| Crystal | Space group | Functional | Remark | Result | measured |
|---|---|---|---|---|---|
| RuNb | Pmmn, No. 59 | r2SCAN+rVV10 | - | density of states within about 0.4 eV of the Fermi level 1.151 states/eV per atom | - |
| D022 TaAl3 | I4/mmm | PBEsol+SOC | - | density of states within about 0.4 eV of the Fermi level 0.190 states/eV per atom | - |
| FeW3 | R-3m, No. 166 | SOGGA | - | density of states within about 0.4 eV of the Fermi level 0.667 states/eV per atom; largest spin moment on one atom 1.871 μB | - |
| ω-WB2 | - | r2SCAN+SOC | - | density of states within about 0.4 eV of the Fermi level 0.260 states/eV per atom | - |
| AlB2-type MnB2 | P6/mmm, No. 191 | optB86b-vdW+SOC | - | density of states within about 0.4 eV of the Fermi level 0.277 states/eV per atom; largest spin moment on one atom 2.348 μB; largest orbital moment on one atom, in size 0.009 μB | ordered moment = 2.6 μB (for Mn, by neutron diffraction) |
| A15 AuV3 | - | SCAN | - | density of states within about 0.4 eV of the Fermi level 1.292 states/eV per atom | - |
| AuPdNb6 | Pm-3, No. 200 | HSE03 | - | density of states within about 0.4 eV of the Fermi level 0.951 states/eV per atom | - |
| AlAuNb | Cmcm, No. 63 | BEEF-vdW | - | density of states within about 0.4 eV of the Fermi level 0.775 states/eV per atom | - |
| In5P2N2Sb | Cm, No. 8 | BLYP | - | density of states within about 0.4 eV of the Fermi level 0.117 states/eV per atom | - |
| GaBNSb | Cm, No. 8 | BLYP | - | density of states within about 0.4 eV of the Fermi level 0.135 states/eV per atom | - |
| InCu4 | I4/m, No. 87 | LDA | - | density of states within about 0.4 eV of the Fermi level 0.296 states/eV per atom | - |
| Ba4SbP | Cmcm, No. 63 | rev-vdW-DF2 | doubtful | density of states within about 0.4 eV of the Fermi level 0.524 states/eV per atom | - |